First-principles data

DFT (PBEsol) gives manganese tetraboride in Immm ((100)-plane biaxial strain: +2.4%) a V/N of 7 Å3/atom. Experimentally, unstrained MnB4 (C2/m) has a volume of 7.33 Å³/atom (diffraction).

HSE06 hybrid DFT gives orthorhombic cadmium diphosphide ((100)-plane biaxial strain: +2%) a V/N of 24 Å3/atom. In the lab, unstrained CdP2 (Pna21) shows a volume of 23.07 Å³/atom (diffraction).

BEEF-vdW predicts that Ag3Cu3Ga2 in Pmmm has a V/N of 16 Å3/atom.

r2SCAN meta-GGA gives infinite-layer SrCuO2 a V/N of 13 Å3/atom.

SCAN+rVV10 predicts that PdIn in Pm-3m has a V/N of 17 Å3/atom.

mBEEF gives CsMg4SbBi2 in P4/mmm a V/N of 33 Å3/atom.

GFN1-xTB (tight binding) gives Ga4AlP5 in R3m (+0.8% biaxial strain in the (0001) plane) a V/N of 23 Å3/atom.

r2SCAN meta-GGA predicts that KRuO3 in R-3 ((0001)-plane biaxial strain: +3%) has a V/N of 15 Å3/atom.

rev-vdW-DF2 gives Ge2SeTe in R3m (ordered R3m structure with 55% unlike-atom pairs) a V/N of 27 Å3/atom.

r2SCAN meta-GGA predicts that MoRu12 in Im-3 has a V/N of 14 Å3/atom.

PET-MAD-S 1.6 (machine-learned potential) gives Ba2N6IBr in Pm a V/N of 22 Å3/atom.

HSE06 hybrid DFT gives manganese hexafluorotitanate in R-3 a V/N of 16 Å3/atom.

r2SCAN meta-GGA predicts that SrCuZnAs2 in I-4m2 has a V/N of 21 Å3/atom.

PET-OMAD-S+D3(BJ) (machine-learned potential) gives Ga3PAsSb in P3m1 a V/N of 23 Å3/atom.

PET-OMAD-S+D3(BJ) (machine-learned potential) gives CAl4Cl6O in R3m (pressurized to 1 GPa) a V/N of 23 Å3/atom.

DFT (PBEsol) gives Zr2AgAuHg4 in Amm2 a V/N of 20 Å3/atom.